First-principles data

## Si (Pm-3m), started as Pm-3m
DFT-LDA results
DOS near EF (about ±0.4 eV): 0.428 states/eV per atom

## Y6Sb5S (C2/m), on the lattice of Y6As5S
GGA-PBEsol results
DOS near EF (about ±0.4 eV): 0.216 states/eV per atom

## Fe3Se4 (P6_3/m, No. 176), in the unit cell of Ti3Se4
r2SCAN meta-GGA results
DOS near EF (about ±0.4 eV): 0.777 states/eV per atom
spin polarisation near the Fermi level: -3.07 %
maximum local spin moment: 2.827 Bohr magnetons
experiment: unstrained Fe3Se4 (monoclinic Cr3S4 type, C2/m): ordered moment 2.27 μB (powder, for Fe, 4.2 K, neutron diffraction)

## CuNiO2 (Pmmm), +0.5% uniaxial strain along [010]
HISS results
DOS near EF (about ±0.4 eV): 0.207 states/eV per atom

## PtCo5Al6 (Cmmm, No. 65), P = 2 GPa
r2SCAN meta-GGA results
DOS near EF (about ±0.4 eV): 0.371 states/eV per atom
spin polarisation near the Fermi level: 41.95 %
maximum local spin moment: 0.714 Bohr magnetons

## Ba2AgAl2O6 (C2/m, No. 12)
WC results
DOS near EF (about ±0.4 eV): 0.186 states/eV per atom

## Fe5Ge3 (I4/mcm)
r2SCAN meta-GGA results
DOS near EF (about ±0.4 eV): 0.652 states/eV per atom
spin polarisation near the Fermi level: -46.08 %
maximum local spin moment: 2.592 Bohr magnetons
experiment: Fe5Ge3 (B8_2, P63/mmc): ordered moment 2.4 μB (for Fe, 0 K, 2c site)

## Ga2Ge3S3Te3 (R3m, No. 160)
r2SCAN+rVV10 results
DOS near EF (about ±0.4 eV): 0.210 states/eV per atom

## Ta4Ru2NiAl9 (P4mm, No. 99)
r2SCAN meta-GGA results
DOS near EF (about ±0.4 eV): 0.628 states/eV per atom

## C26H12Br4GaS14 (P2_1/m, No. 11), +1.6% (001) biaxial strain
SOGGA results
DOS near EF (about ±0.4 eV): 0.060 states/eV per atom

## VSn3Se8 (P-3m1, No. 164), -0.75% (0001) biaxial strain
r2SCAN+D3(BJ) results
DOS near EF (about ±0.4 eV): 0.283 states/eV per atom
spin polarisation near the Fermi level: 68.77 %
maximum local spin moment: 1.615 Bohr magnetons

## Sr2Au10AlGa (P-4m2, No. 115), -2% axial strain in the [001] direction
GGA-PBEsol results
DOS near EF (about ±0.4 eV): 0.343 states/eV per atom
axial stress under uniaxial loading (tensile positive): -3.288 GPa

## C10H6F2AuI4N2 (P-1, No. 2)
r2SCAN meta-GGA results
remark: doubtful: the average over energy may be far from the value at the Fermi level itself, and can even change the other way
DOS near EF (about ±0.4 eV): 0.109 states/eV per atom

## PtPdIr6Si4 (Pm)
r2SCAN meta-GGA results
DOS near EF (about ±0.4 eV): 0.470 states/eV per atom

## La6InSe8 (Fm-3m, No. 225)
HSE06 hybrid DFT results
DOS near EF (about ±0.4 eV): 0.294 states/eV per atom
GH: 27.27 GPa
polycrystalline Young's modulus (Hill): 71.22 GPa
elastic stiffness constant C11: 145.9 GPa
elastic stiffness constant C12: 18.76 GPa
elastic stiffness constant C44: 14.19 GPa

## FeMnCo2Ni8 (P-31m)
r2SCAN+rVV10 results
DOS near EF (about ±0.4 eV): 0.888 states/eV per atom
spin polarisation near the Fermi level: -66.22 %
maximum local spin moment: 3.420 Bohr magnetons

## LiBi3O8 (C2/m, No. 12)
GGA-PBEsol results
DOS near EF (about ±0.4 eV): 0.142 states/eV per atom

## Ti3C2Si (P63/mmc), at 1.5 GPa
DFT-LDA results
DOS near EF (about ±0.4 eV): 0.312 states/eV per atom

## Hf6Zn4CdSi (Cmmm, No. 65)
BEEF-vdW results
DOS near EF (about ±0.4 eV): 0.723 states/eV per atom

## CoPtNi2Si4 (I4mm), I4mm order with 20% unlike pairs
HISS results
DOS near EF (about ±0.4 eV): 0.185 states/eV per atom

## MgIrAgIn (P-43m, No. 215)
MS2 results
DOS near EF (about ±0.4 eV): 0.357 states/eV per atom

## BaLuP2O8 (P-3m1), at 8 GPa
HSE12s+SOC results
DOS near EF (about ±0.4 eV): 0.587 states/eV per atom

## Sr2Cu2O5 (Pbam), -1.2% uniaxial strain along [100]
r2SCAN meta-GGA results
DOS near EF (about ±0.4 eV): 0.471 states/eV per atom
elastic strain energy: 0.837 meV atom⁻¹
axial stress under uniaxial loading (tensile positive): -1.777 GPa

## Sn2Ge2Pb3 (R3m)
WC results
DOS near EF (about ±0.4 eV): 0.221 states/eV per atom